At the r2SCAN level, the (010) surface of silicon dioxide (SiO2) [Pna21, orthorhombic] (14.1 Å slab) (remark: doubtful: it includes the strain energy of another functional's geometry) shows a surface energy of 2.14 J/m². As measured, SiO2 (phase not stated) has a mean surface energy of 0.3 J/m².

At the PBE level, a (010)-oriented InGaAlBSb4 surface [Cm, monoclinic] (10.7 Å slab) shows an ionization potential of 4.67 eV.

At the PBE+D3(BJ) level, a neutral Te-on-As antisite (next to 1 As and 5 Te) in As2Te3 [C2/m] (30-atom cell) (remark: doubtful: the k-points may have missed a band edge, or a crossing of bands) shows a calculated widest gap near the Fermi level of 0.217 eV. Measurements on undoped As2Te3 (C2/m) find a band gap of 0.43 eV.

At the LAK level, a (100)-oriented RbO surface [Immm, orthorhombic] (12.5 Å slab) shows an electron affinity of 0.71 eV.

According to PBE, a neutral Ba vacancy (site 2 of 2) in Ba2YInTe5 [P21] (36-atom cell) (remark: doubtful: the moment doesn't fit the electron count, so bands are partly filled on this k-mesh) has a net spin moment of the cell of 0.809 μB and a largest spin moment on one atom of 0.195 μB.

At the PBEsol level, the (11-20) surface of In2Bi [P-6m2] (10.9 Å film) shows a surface energy of 0.39 J/m².

At the PBEsol level, the (0001) surface of Ta2MoCo9 [R-3m] (6.1 Å film) shows a density of states within about 0.2 eV of the Fermi level of 1.559 states/eV per atom.

According to r2SCAN, ordered Na0.5Li0.5CrO2 [P-1, triclinic] has a calculated widest gap near the Fermi level of 2.688 eV and a calculated gap between filled and empty levels of 2.688 eV.

According to PBE, barium substituting for rubidium in Rb2MnS2 [Ibam, orthorhombic] (x_Ba = 25%) has a lattice constant a of 6.928 Å, a lattice constant b of 13.44 Å, a lattice constant c of 6.219 Å, a mean distance from the doped site to its 10 nearest neighbours of 3.469 Å and a change in volume per atom of -4.922 %.

At the PBEsol level, Hf2SnSiO8 [I-4m2] (remark: doubtful: it includes the strain energy of another functional's geometry) shows a formation energy of -2.84 eV per atom.

At the PW91 level, the (010) surface of FeCoAs2 [Pmn21] (15.6 Å film) (remark: doubtful) shows a density of states within about 0.2 eV of the Fermi level of 0.758 states/eV per atom.

At the PBE level, marcasite-type RuTe2 [Pnnm] shows a lattice constant a of 5.330 Å, a lattice constant b of 6.449 Å, a lattice constant c of 4.056 Å, a density of 8.487 g/cm³, a mean distance to the nearest neighbour of 2.642 Å and a shortest distance between two atoms of 2.642 Å. As measured, RuTe2 (Pnnm) has a = 5.292, b = 6.404, c = 4.012 Å (on the paper's own axes). As measured, RuTe2 (pyrite, Pa-3) has a density of 9.066 g/cm³.

According to MACE-MPA-0 (machine-learned potential), Cs2NO8I [I-4m2] has a volume of 22.7 Å³ per atom.

According to LDA, CoMg2Zn2O5 [Imm2, orthorhombic] has a net magnetic moment of 0.30 μB per atom.

According to MS2, LiAlSiGeO6 [C2, monoclinic] has a mean electron effective mass of 0.46 electron masses.

At the HSE06@PBE level, a sheet of SiS2 [P42/nmc] (3 layers) shows a calculated smallest direct gap of 3.090 eV.

According to LAK, a (010)-oriented TiGeO4 surface [Cmmm, orthorhombic] (9.8 Å slab) has an electron affinity of 6.52 eV.

According to PBE+D3, neutral potassium on the cesium site in ordered Cs0.25K0.75Cl [Pm-3m, cubic] (32-atom supercell) has a calculated widest gap near the Fermi level of 4.560 eV and a calculated gap between filled and empty levels of 4.560 eV.

According to PBE, BaNiSe2 [R-3m, rhombohedral] has a largest spin moment on one atom of 1.185 μB.

According to PBE, a (010)-oriented NiCuAl surface [Cm, monoclinic] (5.5 Å slab) has a density of states within about 0.2 eV of the Fermi level of 0.533 states/eV per atom.

At the MACE-MPA-0 (machine-learned potential) level, a 2D sheet of AuInSe2 [R3m, rhombohedral] (1-layer) (remark: doubtful: it includes the strain energy of another functional's geometry) shows a formation energy of -0.26 eV per atom.

At the r2SCAN level, CdIrO3 [Cmcm, orthorhombic] (remark: doubtful: it includes the strain energy of another functional's geometry) shows a formation energy of -0.96 eV per atom.

According to HSE06, C substituting for N (site 2 of 2) in β-Si3N4 [P63/m] (12.5% C) has a calculated widest gap near the Fermi level of 2.122 eV and a calculated gap between filled and empty levels of 0.000 eV. Experimentally, undoped Si3N4 (γ, spinel, Fd-3m) has a band gap of 5.05 eV (direct).

At the PBE+D3(BJ) level, a 2D sheet of antimony(III) selenide (Sb2Se3) [Pnma, orthorhombic] (1-layer) shows an ionization potential of 5.17 eV. Experiment gives Sb2Se3 (orthorhombic, Pbnm setting, Pnma) an ionisation energy of 5.13 eV ((100) face, XPS valence band edge and secondary electron cut-off).